First-principles data

We ran HSE on triclinic AlInAg$_{2}$O$_{2}$Se$_{2}$ in P1, no. 1 (remark: without LO-TO splitting) and found that its highest zone-center phonon is 776 cm⁻¹.
When trigonal GaB$_{2}$N$_{2}$P in P3m1, no. 156 is calculated with LDA, the density of states within about 0.4 eV of the Fermi level is 0.103 states/eV per atom.
We ran LDA on rhombohedral GaAu$_{2}$Sr in R-3m, no. 166 and found that its volume is 22.4 Å³ per atom.
We ran GGA-PBEsol on tetragonal GdTeSe$_{2}$O in P4/nmm, no. 129 (strained +1.2% in shear between [100] and [001]) and found that its calculated band gap is 0.00 eV.
When ilmenite-type MgGeO3 in R-3 (-3% biaxial strain in the (10-10) plane) is calculated with OFR2, the volume is 9.3 Å³ per atom. As measured, unstrained MgGeO3 (R-3) has a volume of 9.67 Å³/atom (diffraction).
When tetragonal Zn$_{2}$Ba$_{2}$AsSbF$_{2}$ in P4mm, no. 99 (-1% uniaxial strain parallel to [100]) is calculated with r²SCAN (remark: doubtful: the k-mesh, or the interpolation on it, may be too coarse), the lowest optical phonon at the zone centre (negative if imaginary) is -52.97 cm⁻¹.
When HfTaAlC in P-6m2 (on the lattice of TiTaAlC) is calculated with WC, the calculated band gap is 0.00 eV.
When hexagonal Zr$_{2}$Hf$_{3}$Sc in P-62m, no. 189 is calculated with MACE-MPA-0 (machine-learned potential) (remark: without LO-TO splitting), the highest zone-center phonon is 166 cm⁻¹.
We ran HSE on orthorhombic PdHf$_{2}$Si$_{2}$ in Immm, no. 71 (under 4.5 GPa) (remark: without LO-TO splitting) and found that its highest zone-center phonon is 478 cm⁻¹.
We ran evGW@r2SCAN on rhombohedral ReZnO$_{3}$ in R-3, no. 148 (lattice parameters set to ZnMnO$_{3}$ values) (remark: doubtful) and found that its calculated smallest direct gap is 0.469 eV.
When ScAgZnAl in F-43m is calculated with GGA-PBEsol, the mean Fermi velocity is 7.931 10⁵ m/s, the shear modulus (Hill average) is 37.67 GPa, the Young's modulus (Hill average) is 100.5 GPa, the elastic constant C11 is 124.1 GPa, the elastic constant C12 is 88.87 GPa and the elastic constant C44 is 62.28 GPa.
When hexagonal BiTiS$_{2}$ in P-6m2, no. 187 is calculated with GGA-PBEsol, the magnetic moment is 0.09 μB per atom.
We ran revTPSS on Mo3S4SeTe in Cm and found that its hole mass (harmonic mean over directions) is 0.945 m_e.
When hexagonal NiFeP in P-62m, no. 189 (strained +3.6% in shear between [11-20] and [0001]) is calculated with LDA, the magnetic moment is 0.40 μB per atom.
We ran optB88-vdW on Cu3ZnGa2 in P4/mmm and found that its density of states within about 0.2 eV of the Fermi level is 0.228 states/eV per atom.
When orthorhombic CuV$_{3}$ in Cmmm, no. 65 is calculated with mBEEF, the density of states within about 0.2 eV of the Fermi level is 0.908 states/eV per atom and the mean Fermi velocity is 3.325 10⁵ m/s.
We ran MACE-MPA-0 (machine-learned potential) on trigonal Sn$_{4}$Cd$_{2}$Se$_{5}$Te in P3m1, no. 156 and found that its shear modulus (Hill average) is 15.98 GPa, its Young's modulus (Hill average) is 42.96 GPa, its elastic constant C11 is 66.76 GPa, its elastic constant C12 is 36.44 GPa, its elastic constant C13 is 36.34 GPa and its elastic constant C33 is 60.98 GPa.
When Cd5STe4 in I-4m2 is calculated with r²SCAN, the shear modulus (Hill average) is 14.36 GPa, the Young's modulus (Hill average) is 38.85 GPa, the elastic constant C11 is 68.68 GPa, the elastic constant C12 is 26.86 GPa and the elastic constant C13 is 37.95 GPa.
When hexagonal PbSi$_{3}$ in P-6m2, no. 187 is calculated with PET-MAD-S 1.6 (machine-learned potential), the volume is 24.8 Å³ per atom.
We ran HSE on tetragonal Mn$_{3}$Nb$_{2}$Sc in P4/mmm, no. 123 and found that its volume is 18.4 Å³ per atom.
We ran WC on monoclinic SrBa$_{3}$Ge$_{2}$Se$_{8}$ in Pm, no. 6 and found that its volume is 29.8 Å³ per atom.
When tetragonal ZnPd$_{3}$Ag$_{2}$ in P4/mmm, no. 123 is calculated with GGA-PBEsol, the density of states within about 0.2 eV of the Fermi level is 0.315 states/eV per atom, the shear modulus (Hill average) is 47.49 GPa, the Young's modulus (Hill average) is 129.5 GPa, the elastic constant C11 is 209.5 GPa, the elastic constant C12 is 111.7 GPa and the elastic constant C13 is 150.4 GPa.
We ran HISS on orthorhombic Ta$_{2}$SiC in Immm, no. 71 and found that its calculated band gap is 0.00 eV.
We ran PET-OMAD-S (machine-learned potential) on orthorhombic B$_{5}$N$_{3}$PAs in Imm2, no. 44 and found that its bulk modulus is 246 GPa.
When monoclinic Ag$_{4}$SeS$_{3}$ in Pm, no. 6 is calculated with r²SCAN, the density is 6.250 g/cm³, the mean distance to the nearest neighbour is 2.465 Å, the lattice constant a is 6.657 Å, the lattice constant b is 3.660 Å, the lattice constant c is 7.202 Å and the β of the conventional cell is 113.3 °.
When LuZrTi4Co6 in I4/mmm is calculated with PET-OMat-S (machine-learned potential), the lowest optical phonon at the zone centre (negative if imaginary) is 44.47 cm⁻¹.
We ran LDA on monoclinic Pd$_{4}$Y$_{3}$LaO$_{10}$ in Pm, no. 6 (ε$_{biax}$ = -1.2% in the (001) plane) and found that its calculated smallest direct gap is 1.354 eV.
When orthorhombic AgLiGeO$_{3}$ in P2$_{1}$2$_{1}$2$_{1}$, no. 19 is calculated with LDA (remark: doubtful: it includes the strain energy of another functional's geometry), the energy of mixing from Ag2GeO3 and Li2GeO3 in the P212121 structure is -10.14 meV/atom.
We ran AM05 on tetragonal InAu$_{2}$SnSb$_{2}$ in P-4m2, no. 115 (remark: doubtful) and found that its density of states within about 0.2 eV of the Fermi level is 0.525 states/eV per atom.
We ran N12-SX on NaRb2TeF in P4/mmm and found that its calculated band gap is 2.12 eV.
When monoclinic AuMgCsSe$_{2}$ in P2/c, no. 13 is calculated with r²SCAN, the density is 5.626 g/cm³, the mean distance to the nearest neighbour is 2.725 Å, the lattice constant a is 8.010 Å, the lattice constant b is 6.284 Å, the lattice constant c is 6.588 Å and the β of the conventional cell is 114.3 °.
We ran MACE-MPA-0 (machine-learned potential) on NiAu3 in P4/mmm (-4.5% biaxial strain in the (001) plane) and found that its lowest optical phonon at the zone centre (negative if imaginary) is 46.58 cm⁻¹.